Computed values

According to HSE, monoclinic ZnSc2SeS3 (Cm, monoclinic) (on the lattice of ZnGa2SeS3) has a calculated band gap of 2.77 eV.

According to mBEEF, rhombohedral Pb2Zn2S3Se (R-3m, rhombohedral) (remark: doubtful: the gap is so narrow that the bands may be crossed or inverted) has a calculated band gap of 0.07 eV.

According to HSE, B2AsSb (P-4m2) has a calculated band gap of 1.42 eV.

According to HSE, rhombohedral LaRhF6 (R-3, rhombohedral) has a calculated band gap of 4.53 eV.

When AuGa (Pnma) is measured, the band gap is 0 eV (a metal, no gap). At the HISS level, tetragonal AuGa (I4_1/amd, tetragonal) shows a calculated band gap of 0.00 eV.

At the r2SCAN+rVV10 level, Mg6NPAs2 (Fm-3m) shows a calculated band gap of 1.42 eV.

According to HSE, orthorhombic TiZn (Pmma, orthorhombic) (on the lattice of TiAl) has a calculated band gap of 0.00 eV.

At the HSE level, hexagonal ZrAgAl (P-6m2, hexagonal) (+0.75% uniaxial strain along [0001]) shows a calculated band gap of 0.00 eV.

At the HSE level, orthorhombic Ba3PdAs4 (Immm, orthorhombic) (remark: doubtful) shows a calculated band gap of 0.37 eV.

At the HSE level, monoclinic LaHfN2I (P2_1/m, monoclinic) (at 2 GPa) shows a calculated band gap of 2.84 eV.

At the HSE level, monoclinic Cd2Mg3ZnS6 (Cm, monoclinic) shows a calculated band gap of 3.16 eV.

At the GGA-PBEsol level, cubic TaCo2Al (Fm-3m, cubic) (-0.75% uniaxial strain along [110]) shows a calculated band gap of 0.00 eV.

In experiments on Cd3ZnO4 (alloy, Fm-3m), the optical gap is 2.8 eV. At the HSE level, tetragonal Cd3ZnO4 (I4/mmm, tetragonal) shows a calculated band gap of 0.89 eV.

At the WC level, half-Heusler ZrCoAs shows a calculated band gap of 1.22 eV.

According to GW (G₀W₀@r2SCAN), trigonal HgZn5S3Se3 (P3m1, trigonal) has a calculated band gap of 1.89 eV.

According to DD-r2SCANH, monoclinic Cs2TlInCl4 (P2/m, monoclinic) has a calculated band gap of 5.11 eV.